DFT results

Crystal & Symmetry & experiment & Method & Result \\
\hline
GeLi$_{2}$O$_{6}$Te & R3 & a = 4.996, c = 14.335 Å (single crystal, 273 K, single-crystal X-ray diffraction) & DFT-PBE & unit cell dimension a 5.061 Å; c lattice constant 13.24 Å; mass density 5.259 g/cm^3; mean distance to the closest neighbouring atom 1.928 Å; shortest Li–neighbor distance in the first coordination shell 1.974 Å; first-shell Li bond distance (max.) 2.206 Å \\
Au$_{3}$RbSe$_{2}$ & P$\bar{3}$m1 & a = 6.112 Å (single crystal, single-crystal diffraction) & DFT-PBE & unit cell dimension a 6.284 Å; c lattice constant 5.636 Å; mass density 7.189 g/cm^3; mean distance to the closest neighbouring atom 2.695 Å \\